Calculated properties

* MnPt3 (space group P63/mmc, no. 194): DFT-r2SCAN volume 15.0 Å³/atom; vs lab value: MnPt3 (Pm-3m): volume = 14.83 Å³/atom (diffraction)
* ordered NaLuSe1.25S0.75 (space group Cm, no. 8): DFT-HSE06 volume 23.8 Å³/atom
* Nb4NiPt3 (space group Fmm2, no. 42): DFT-PBEsol volume 15.4 Å³/atom
* BaWN3 (space group C2/m, no. 12): DFT-HSE06 volume 16.8 Å³/atom
* TiMo2RuN4 (space group P-3m1, no. 164): r²SCAN+D3(BJ)-ATM volume 9.8 Å³/atom
* SrPb4Se4S (space group Immm, no. 71): BEEF-vdW volume 30.5 Å³/atom
* Y3LuCu4C4 (space group I-42m, no. 121): PET-OMat-S (machine-learned potential) volume 15.7 Å³/atom
* Rb2Cu2HfTe4 (space group C222, no. 21): DFT-r2SCAN volume 32.0 Å³/atom
* K6Na6BiSb3 (space group Cm, no. 8): DFT-PBEsol volume 35.3 Å³/atom
* CaP2 (space group P21/m, no. 11): DFT-PBEsol volume 19.4 Å³/atom
* Ba3Zn2Ge2 (space group Immm, no. 71): PET-MAD-S 1.6 (machine-learned potential) volume 30.9 Å³/atom
* AgZnGa (space group P3m1, no. 156): PET-MAD-S 1.6 (machine-learned potential) volume 16.2 Å³/atom
* Hf3Zr2TiAg6 (space group Cmm2): DFT-r2SCAN volume 19.2 Å³/atom
* MnCr3Ga2 (space group Amm2, no. 38): DFT-PBEsol volume 11.9 Å³/atom
* ordered Ga0.5Al0.5As0.5Sb0.5 (space group Cm, no. 8): r²SCAN+D3(BJ) volume 20.5 Å³/atom
* Hf6Rh8NiPt (space group I4/mmm, no. 139): MACE-MPA-0 (machine-learned potential) volume 16.3 Å³/atom
* Ba3Pd3Ga2SiGe6 (space group Fmm2, no. 42): DFT-r2SCAN volume 21.6 Å³/atom
* Fe2P-type Pt2Ge: DFT-HSE06 volume 15.3 Å³/atom
* La3MnGaS7 (space group P63): DFT-r2SCAN (remark: not the ground state) volume 23.2 Å³/atom; vs lab value: volume = 22.68 Å³/atom (diffraction)
* FeCoPt (space group P-6m2, no. 187): SevenNet-l3i5 (machine-learned potential) volume 12.7 Å³/atom
* Hf2Sb (space group I4/mmm): DFT-r2SCAN volume 21.7 Å³/atom
* KSrBr3 (space group Cmcm, no. 63): DFT-PBEsol volume 34.4 Å³/atom
* TiBr2I (space group Ama2, no. 40): optPBE-vdW volume 32.1 Å³/atom
* Mn3Cr4Fe3CoSi5 (space group R3m, no. 160): DFT-PBEsol (remark: doubtful) volume 10.9 Å³/atom